Calculated properties

Q: What does DFT (r2SCAN) give for the point defect Cl_S in a sheet of tin(IV) sulfide (1 out of 24)?
A: The WF is 5.17 eV.

Q: What does revPBE give for a 2D sheet of TaHf₃SSe₇?
A: The WF is 4.85 eV.

Task: estimate the DFT (LDA) result for the (010) surface of orthorhombic NiGe (space group Pnma) (3.5 Å film).
Answer: WF 4.71 eV

Q: What does PBEsol+D3(BJ) give for the Zn₃Li (0001) surface (space group P6₃/mmc, #194) (d_slab = 4.3 Å)?
A: The WF is 3.90 eV.

Q: What does DFT (r2SCAN) give for the (100) surface of CoNiGeSi (space group P21) (13.5 Å film)?
A: The WF is 4.68 eV.

Task: estimate the DFT (r2SCAN) result for the metallic rhodium (111) surface (space group Fm3̄m, #225) (d_slab = 4.4 Å).
Answer: WF 5.17 eV
Experiment gives it a work function of 5.4 eV (fcc, (111) face).

Task: estimate the optB88-vdW result for the T′-lanthanum cuprate (100) surface (d_slab = 4.0 Å).
Answer: WF 4.65 eV

Q: What does DFT-PBE give for the W₆Nb (110) surface (space group C2/m, #12) (d_slab = 8.8 Å)?
A: The WF is 4.57 eV.

Q: What does DFT (LDA) give for the point defect I_Se in a sheet of WSSe (1 out of 12) (remark: doubtful)?
A: The WF is 4.50 eV.

Q: What does DFT (r2SCAN) give for the CoFe₄ (100) surface (space group C2/m, #12) (d_slab = 3.5 Å) (remark: doubtful)?
A: The WF is 4.66 eV.

Task: estimate the DFT (r2SCAN) result for the AuCu3-type Pd₃La (111) surface (d_slab = 9.6 Å).
Answer: WF 3.48 eV

Task: estimate the HSEsol result for the PbMgLi₂ (0001) surface (space group P6₃/mmc, #194) (d_slab = 8.6 Å) (remark: doubtful: the k-mesh, or the interpolation on it, may be too coarse).
Answer: WF 3.21 eV

Q: What does DFT (LDA) give for the 1T-nickel ditelluride (101̄1) surface (space group P3̄m1, #164) (d_slab = 11.1 Å)?
A: The WF is 5.11 eV.
As measured, NiTe2 (P-3m1) has a work function of 4.5 eV (single crystal, (0001) face, 300 K, low-energy cutoff in two-photon photoemission).

Task: estimate the DFT (LDA) result for the Ni3Sn-type Mg₀.₇₅Cd₀.₂₅ (101̄1) surface (d_slab = 11.0 Å).
Answer: WF 3.99 eV

Task: estimate the DFT (r2SCAN) result for a 2D sheet of NbSSe (remark: doubtful).
Answer: WF 6.01 eV

Task: estimate the DFT-PBE result for the ordered Hf₀.₅Ti₀.₅Si (010) surface (space group Pmc2₁, #26) (d_slab = 15.4 Å).
Answer: WF 3.93 eV

Q: What does DFT-PBE give for the Ni₂FeMn (100) surface (space group I4̄m2, #119) (d_slab = 3.6 Å)?
A: The WF is 4.07 eV.

Task: estimate the r2SCAN+D3(BJ) result for a 2D sheet of SnNbS₄ (space group P2/m, #10) (1-layer).
Answer: WF 5.75 eV

Task: estimate the DFT-PBE result for the (010) surface of Ta2NbC3 (space group Immm) (9.0 Å film).
Answer: WF 3.52 eV

Q: What does DFT-PBE give for the MoW₂Si₆ (100) surface (space group Fmmm, #69) (d_slab = 9.1 Å)?
A: The WF is 4.31 eV.

Q: What does DFT-PBEsol give for the C54 titanium disilicide (001) surface (d_slab = 10.6 Å)?
A: The WF is 3.75 eV.
Experimentally, TiSi2 (Fddd) has a work function of 4.53 eV (photoemission in ultrahigh vacuum).

Q: What does DFT (r2SCAN) give for the (10-10) surface of PtSeTe (space group P-3m1) (17.0 Å film)?
A: The WF is 5.32 eV.

Task: estimate the DFT-PBE result for a (111)-oriented film of InSc₃ (approximately 8 Å thick, with Mg on the outermost In sites).
Answer: WF 3.11 eV

Q: What does DFT (r2SCAN) give for a (110)-oriented film of NiMoSi (~10 Å thick, indexed on the ordered crystal's axes)?
A: The WF is 4.93 eV.